| Compound | Symmetry | Case | Theory | Computed band gap [eV] | observed |
|---|---|---|---|---|---|
| Sr$_{2}$MgZnN | P4/mmm | - | DFT-PBEsol | 0.00 | - |
| ZrPt2Ga | P63/mmc | - | WC | 0.00 | - |
| Ca$_{2}$PdIrIn | Pmmm | (1,1) superlattice | SOGGA11 | 0.00 | - |
| Ta$_{8}$MnFeP$_{2}$ | P4/m | (2,2) superlattice | DFT-PBEsol | 0.00 | - |
| Ca$_{2}$CdZnSe$_{4}$ | Pmm2 | - | SCAN0 | 3.40 | - |
| Cu$_{3}$In | P6$_{3}$/mmc | - | PBEsol+D3 | 0.00 | - |
| Br2MoP2W | P3m1 | - | PBEsol0 | 1.14 | - |
| Ga2BiAs | P-4m2 | - | DFT-HSE06 | 0.00 | - |
| CoNiAlSi2 | P2/c | 2 + 2 superlattice | HSEsol | 0.00 | - |
| HfAuIn | F$\bar{4}$3m | - | DFT-r2SCAN | 0.50 | - |
| Ag$_{2}$InGaO$_{4}$ | P2/c | (2,2) superlattice | r²SCAN+D4 | 0.83 | - |
| In$_{3}$GaTeSeS$_{2}$ | Pm | (2,2) superlattice | DFT-HSE06 | 1.32 | - |
| LaZrScSi | Amm2 | (1,1) superlattice | DFT-HSE06 | 0.00 | - |
| TiTaRuNi$_{3}$ | R3m | - | r²SCAN+rVV10 | 0.00 | - |
| YTaIr$_{2}$Sb$_{2}$ | Pmn2$_{1}$ | - | vdW-DF-C09 | 0.86 | - |
| In2SbAs | P4/mmm | 3 + 3 superlattice | DFT-HSE06 | 0.00 | InAs0.50Sb0.50 (alloy, zinc blende, F-43m): band gap 0.11 eV (film, 5 K, magneto-infrared transmission) |